First-principles data

cubic Heusler Mn3Ge / HSE06 / density of states within about 0.2 eV of the Fermi level: 0.271 states/eV per atom / spin polarisation near the Fermi level: 34.64 % / largest spin moment on one atom: 3.468 μB; vs expt.: Mn3Ge (P63/mmc): ordered moment 2.2 μB (for Mn, give or take 0.1, at 10 K, by polarised neutron diffraction, on a single crystal)
NbZrSTe3 [P3m1], at the lattice parameters of NbPtSTe3 / optPBE-vdW / density of states within about 0.2 eV of the Fermi level: 0.776 states/eV per atom
Ta5Nb2 [I4/mmm], (001) plane strained biaxially by -4.5% / r2SCAN (remark: doubtful: the average over energy may be far from the value at the Fermi level itself, and can even change the other way) / density of states within about 0.2 eV of the Fermi level: 1.270 states/eV per atom
Pd3Cu7 [C2/m] / r2SCAN / density of states within about 0.2 eV of the Fermi level: 0.299 states/eV per atom
Hf4Si2CN [P-3m1] / optB88-vdW / density of states within about 0.2 eV of the Fermi level: 0.359 states/eV per atom
Pd7Al3 [C2/m], (010) plane strained biaxially by -0.8% / r2SCAN / density of states within about 0.2 eV of the Fermi level: 0.288 states/eV per atom / energy relative to the unstrained cell: 1.279 meV/atom / mean in-plane stress, positive in tension: -1.695 GPa
WFe2Ni [P4/mmm], (001) in-plane biaxial strain of +1.6%, no out-of-plane cell relaxation / PBEsol+SOC / density of states within about 0.2 eV of the Fermi level: 0.835 states/eV per atom / largest spin moment on one atom: 1.087 μB / largest orbital moment on one atom, in size: 0.039 μB
HfZrTi2N4 [R3m], at 9 GPa / LAK / density of states within about 0.2 eV of the Fermi level: 0.320 states/eV per atom
Li2Al [Cmcm], at the lattice parameters of Ti2Al / LDA+SOC (remark: doubtful: a control may not isolate what it is meant to, or may not be quite as described) / density of states within about 0.2 eV of the Fermi level: 0.344 states/eV per atom
Ba2Au4InSi3 [P-4m2] / PBEsol / density of states within about 0.2 eV of the Fermi level: 0.458 states/eV per atom / shear modulus (Hill average): 35.25 GPa / Young's modulus (Hill average): 93.02 GPa / elastic constant C11: 130.6 GPa / elastic constant C12: 54.52 GPa / elastic constant C13: 70.11 GPa
CaLaIrZn [Amm2] / PBEsol / density of states within about 0.2 eV of the Fermi level: 0.697 states/eV per atom / mean Fermi velocity: 3.479 10⁵ m/s / shear modulus (Hill average): 26.55 GPa / Young's modulus (Hill average): 69.85 GPa / Poisson's ratio (Hill average): 0.315 / longitudinal speed of sound in a polycrystal: 3.588 km/s
Mn5Ir4 [I4/mmm] / vdW-DF-cx (remark: not the ground state; doubtful) / density of states within about 0.2 eV of the Fermi level: 0.876 states/eV per atom / spin polarisation near the Fermi level: 13.99 % / largest spin moment on one atom: 2.390 μB
gamma titanium aluminide, +1% strain along the [001] axis, no transverse cell relaxation / LDA (VWN) / density of states within about 0.2 eV of the Fermi level: 0.945 states/eV per atom / mean Fermi velocity: 3.585 10⁵ m/s
Cu3Ga [Fm-3m] / AM05 / density of states within about 0.2 eV of the Fermi level: 0.263 states/eV per atom / mean Fermi velocity: 11.92 10⁵ m/s
Y2Ru3Cu [R-3m], (0001) in-plane biaxial strain of +3.6%, no out-of-plane cell relaxation / r2SCAN / density of states within about 0.2 eV of the Fermi level: 1.145 states/eV per atom / energy relative to the unstrained cell: 50.17 meV/atom / mean in-plane stress, positive in tension: 11.78 GPa
HfNbCGe [P-3m1], +2.4% biaxial strain in the (11-20) plane / LAK / density of states within about 0.2 eV of the Fermi level: 0.368 states/eV per atom
YRuIr [Imma], (001) in-plane biaxial strain of -3.6%, no out-of-plane cell relaxation / r2SCAN (remark: doubtful: the average over energy may be far from the value at the Fermi level itself, and can even change the other way) / density of states within about 0.2 eV of the Fermi level: 0.853 states/eV per atom
LaCoSn6 [P4/mmm] / optB86b-vdW / density of states within about 0.2 eV of the Fermi level: 0.794 states/eV per atom
O (oxygen) [I4/mmm] / r2SCAN+D3(BJ) / density of states within about 0.2 eV of the Fermi level: 0.379 states/eV per atom / mean Fermi velocity: 5.712 10⁵ m/s
In3B2As2Sb3 [R3m] / LDA / density of states within about 0.2 eV of the Fermi level: 0.220 states/eV per atom
L12 trinickel aluminide, -0.8% [111] uniaxial strain / vdW-DF2 / density of states within about 0.2 eV of the Fermi level: 0.956 states/eV per atom / mean Fermi velocity: 2.321 10⁵ m/s / spin polarisation near the Fermi level: -43.96 % / largest spin moment on one atom: 0.243 μB / energy relative to the unstrained cell: 0.591 meV/atom / uniaxial stress, positive in tension: -1.958 GPa; vs expt.: unstrained Ni3Al (cubic Cu3Au type (L1_2), Pm-3m): ordered moment 0.075 μB (for Ni, magnetisation)
TiNi3SiGe [P-6m2], at 4 GPa / PBEsol / density of states within about 0.2 eV of the Fermi level: 0.700 states/eV per atom
MgZrPt4Ga2 [Amm2], (001) in-plane biaxial strain of +3%, no out-of-plane cell relaxation / PBEsol / density of states within about 0.2 eV of the Fermi level: 0.367 states/eV per atom / energy relative to the unstrained cell: 31.55 meV/atom / mean in-plane stress, positive in tension: 9.739 GPa
Cs3Bi (cesium bismuthide) [P6_3/mmc] / PBEsol / density of states within about 0.2 eV of the Fermi level: 0.457 states/eV per atom